Crystal & Symmetry & Case & Functional & Remark & Result & lab value \\
\hline
WMoP3Bi & Cm & - & PBEsol & - & formation energy per atom -0.17 eV/atom & - \\
BiVO4 & P2/m & - & MACE-MPA-0 (machine-learned potential) & doubtful: it relaxed to a cell whose proportions differ from the given one's by over 8%; without LO-TO splitting & highest-frequency Γ mode without LO–TO splitting 534 cm-1 & BiVO4 (C2/c): highest zone-centre phonon 831 cm⁻¹ (295 K, Raman scattering) \\
cuprous aluminate & #160 & - & PBE+U+D3(BJ) & - & mean carrier speed at the Fermi energy 1.414 10⁵ m/s & - \\
B31 nickel monosilicide & - & - & PBE & - & D(E) averaged from about 0.2 eV below to about 0.2 eV above E$_{F}$ 0.262 states/eV per atom & - \\
ordered Si$_{0.5}$Ge$_{0.5}$ & #8 & - & PBE & - & cell parameter a 20.61 Å; unit-cell edge length b 3.973 Å; c lattice constant 6.868 Å; density 3.785 g/cm3; average nearest-neighbor distance 2.409 Å; conventional unit cell angle β 109.4 ° & - \\
Zn$_{2}$GeSiN$_{4}$ & #7 & +3% biaxial strain in the (010) plane & PBEsol & - & electron effective mass 0.23 m₀ & - \\
C40 molybdenum disilicide & - & +2% biaxial strain in the (0001) plane & PBE & - & ε$_{⊥}$ (normal to the (0001) plane) -1.137 % & - \\
B2 YAu & Pm-3m & - & PBEsol & - & cell volume per atom 22.3 Å³/atom & volume 22.54 Å³/atom (diffraction) \\
tungsten disulfide & - & nanosheet, +3.2% uniaxial strain in its plane, at right angles to a shortest lattice vector & PET-OMat-S (machine-learned potential) & - & strain-induced change in total energy 11.40 meV atom⁻¹; uniaxial stress (tension positive) 3.881 N/m & - \\
SiGe$_{2}$N$_{4}$ & #11 & - & MACE-MPA-0 (machine-learned potential) & - & formation energy per atom -0.46 eV/atom & - \\
Ni3AuCu2Sn2 & Pm & +2.4% biaxial strain in the (001) plane & r2SCAN & - & D(E) averaged from about 0.2 eV below to about 0.2 eV above E$_{F}$ 0.515 states/eV per atom; strain-induced change in total energy 8.918 meV atom⁻¹; half-trace of the in-plane stress tensor (compression negative) 4.209 GPa & - \\
TaCu$_{2}$Al & #99 & - & PBEsol & - & D(E) averaged from about 0.2 eV below to about 0.2 eV above E$_{F}$ 0.376 states/eV per atom; mean carrier speed at the Fermi energy 5.712 10⁵ m/s & - \\